Computed values

[r²SCAN+rVV10] BiInTe2 (R-3m), (10-14) slab: surface energy per unit area = 0.4 J/m²
[r2SCAN meta-GGA] Cu3InO6 (Cmmm): mean atomic volume = 10 A^3/atom
[r²SCAN+rVV10] LiBC (P63/mmc): density = 2.18 g/cm^3, energy above the lowest-energy combination of other phases = -88 meV atom⁻¹, E_coh per atom = 5.65 eV per atom
[HSE06 hybrid DFT] KLaCr2O8 (P21/c): ΔEf = -2.1 eV per atom
[the study of adsorption in BEEF-vdW (on RPBE's structures)] MnFe4SiB2 (I4/mcm), (001) slab: BEEF-vdW ensemble spread of the H* binding energy = 0.06 eV, BEEF-vdW ensemble spread of the Cl* binding energy = 0.16 eV, BEEF-vdW ensemble standard deviation of E_ads(H) − E_ads(Cl) = 0.16 eV
[r2SCAN meta-GGA] orthorhombic NdGaO3: shear modulus G = 90 GPa, Young's modulus E = 232 GPa; vs experiment: shear modulus = 92.4 GPa (77 K, ultrasonic elastic constants)
[r2SCAN meta-GGA] Hf3Si (P42/n), carbon interstitial (C_i): binding energy of an extra carbon atom to the host lattice = 0.56 eV, effective volume of one added carbon atom = 3.5 Å^3, change in total magnetic moment of the cell on adding one C atom = 0.00 Bohr magnetons
[r2SCAN meta-GGA] YFe4Al8 (I4/mmm), (110) slab (remark: on the Fe side of (110), nearest to Fe): r2SCAN energy of H2O fragments coadsorbed on neighboring sites = -2.04 eV